Computed values

Calculations on cesium lead iodide (Cmcm, no. 63) (+1.6% equibiaxial strain in (001)) with DFT-PBEsol yield a volume of 45.3 Å³ per atom. Experiment gives unstrained CsPbI3 (Pnma) a volume of 47.46 Å³/atom (295 K, diffraction).